First-principles data

formula	space group	system	method	result	experiment
Al1 Ga1 N2	No. 156	-	DFT-PBE	min. optical phonon freq. at Γ (imag. as negative) 182.7 cm-1; average ε_∞ 5.160; directionally averaged long-wavelength refractive index 2.272; double refraction (n_e − n_o) 0.040	Al0.5Ga0.5N (alloy, P63mc): electronic permittivity = 4.4 (film, in the basal plane, infrared ellipsometry)
Ge2 Na2 Se5	No. 63	-0.8% uniaxial strain along [010]	DFT-PBEsol	calculated direct band gap 1.588 eV	-
Ga2 Se1 Te1	No. 164	-1.5% uniaxial strain along [1-100]	PBE+D3(BJ)	min. optical phonon freq. at Γ (imag. as negative) 19.12 cm-1	-
Mg1 Na2 Sn1	No. 194	-	PET-OMat-S (machine-learned potential)	mean atomic volume 28.1 Å^3/atom	volume = 27.85 Å³/atom (293 K, diffraction)